DFT results

Calculations on Ga8SbAs7 in Pmm2 with HSE06 yield a computed band gap of 0.85 eV.

With r2SCAN, we obtain for LuNi in No. 221 a formation energy of -0.42 eV/atom. Experimentally, LuNi (Pnma) has a formation enthalpy of -94.59 kJ/mol (powder, high-temperature direct synthesis calorimetry).

Calculations on Ni3Nb7O20 in No. 2 with r2SCAN yield a formation energy of -2.53 eV/atom.

Calculations on Si5As6O25 in No. 146 with HSE06 yield a computed band gap of 4.68 eV.

With r2SCAN, we obtain for NbW in No. 221 a net magnetic moment of 0.00 μB/atom.

With r2SCAN, we obtain for Ba4Al6O12(O2) in No. 160 an electronic permittivity by r2SCAN of 2.67.

Calculations on Mg2Cr8Ir4Pd9Ag in No. 123 with r2SCAN yield a shear modulus of 84 GPa and a Young's modulus of 216 GPa.

Calculations on AgGaGe2O6 in C2/c with r2SCAN yield a density of 5.91 g/cm³, an energy above competing phases of 51 meV/atom and a cohesive energy of 4.66 eV/atom.

With HSE06, we obtain for Sc2GeO5 in C2/c a computed least direct gap of 6.21 eV, a density of 3.98 g/cm³ and an energy above competing phases of -18 meV/atom.

Calculations on HgIn14Se14 in No. 146 with r²SCAN+rVV10 yield a net magnetic moment of 0.00 μB/atom.

Calculations on Cu2Ta4O11 in No. 15 with HSE06 yield a computed least direct gap of 2.77 eV and a computed band gap with spin-orbit coupling of 2.47 eV.

With HSE06+D3, we obtain for ilmenite-type MgSnO3 in R-3 a computed least direct gap of 4.98 eV and a density of 5.78 g/cm³.

With r²SCAN+rVV10, we obtain for NaAl3As2Te2 in No. 115 (face: (0 0 1)) (remark: with most of the surface rearranged) a mean surface energy of the equilibrium shape of 0.46 J/m², a share of the equilibrium shape on its main form of face of 54 %, a flatness of the equilibrium shape of 2.79, an elongation of the equilibrium shape of 1, a sphericity of the equilibrium shape of 0.79 and a formation energy of a 5 nm particle of -0.540 eV per atom.

With r2SCAN, we obtain for HfTi2C3 in No. 164 a volume of 10.9 Å³/atom.

Calculations on NaLiTlMgSbSe4 in R3m with r2SCAN yield a formation energy of -0.95 eV/atom.

Calculations on Y2Si3 in Cmcm with r2SCAN yield a density of 4.35 g/cm³, an energy above competing phases of 44 meV/atom, a cohesive energy of 5.16 eV/atom and a states at Fermi level of 0.36 per eV per atom.